First-principles data

## KZnCrO3 (R3m)
DFT-r2SCAN results
volume: 12.0 Å³ per atom

## LiAlSi2O6 (P21212)
DFT-r2SCAN results
volume: 12.7 Å³ per atom
observed: LiAlSi2O6 (C2/c): volume = 9.72 Å³/atom (diffraction)

## Fe3Pd (P4/mmm)
DFT-r2SCAN results
volume: 12.9 Å³ per atom
observed: Fe3Pd (Pm-3m): volume = 13.91 Å³/atom (diffraction)

## K2HfO3 (Immm)
DFT-r2SCAN results
volume: 14.7 Å³ per atom

## BaAgF6 (C2/m)
DFT-r2SCAN results
volume: 14.9 Å³ per atom

## LiSi2B (P212121), spin-restricted
DFT-r2SCAN results
volume: 13.1 Å³ per atom

## Cs2FeH5 (Cm)
DFT-r2SCAN results
volume: 17.8 Å³ per atom

## Cu3Hg2S2Cl3 (C2/m)
r2SCAN+rVV10 results
volume: 21.1 Å³ per atom

## La2Os2Zn (C2/c)
DFT-r2SCAN results
volume: 22.3 Å³ per atom

## Na2CdSnTe4 (I-42m)
DFT-r2SCAN results
volume: 31.7 Å³ per atom

## RbCrCl3 (P21/c)
r2SCAN+rVV10 results
volume: 25.6 Å³ per atom

## Hg2MnBr6 (P-31m)
r2SCAN+U+rVV10 results
volume: 28.6 Å³ per atom

## KVOF3 (Cm)
r2SCAN+rVV10 results
volume: 14.8 Å³ per atom

## CsCl-type GdRh
DFT-PBE results
volume: 20.8 Å³ per atom
observed: volume = 20.27 Å³/atom (diffraction)

## Cs3SbF6 (Fm-3m)
DFT-PBE results
volume: 26.1 Å³ per atom

## Heusler Co2FeSn (Fm-3m)
DFT-r2SCAN results
volume: 13.2 Å³ per atom

## Cs3Cl4 (I4/mmm)
DFT-PBE results
volume: 49.8 Å³ per atom

## Ba2TaMoO6 (P4/mmm)
DFT-r2SCAN results
volume: 13.7 Å³ per atom

## CsCuCrF6 (Imma)
r2SCAN+U results
volume: 15.3 Å³ per atom

## GaAl(BO3)2 (R-3)
DFT-HSE06 results
volume: 8.2 Å³ per atom

## CaSiS3 (P212121)
r2SCAN+rVV10 results
volume: 21.7 Å³ per atom

## C2N4S2 (C2/m)
r2SCAN+D4 results
volume: 15.9 Å³ per atom

## Sr2NiTeO6 (I4/m)
DFT-r2SCAN results
volume: 12.3 Å³ per atom
observed: Sr2NiTeO6 (C2/m): volume = 12.33 Å³/atom (diffraction)

## Zn2P2S6 (C2/m)
DFT-r2SCAN results
volume: 20.8 Å³ per atom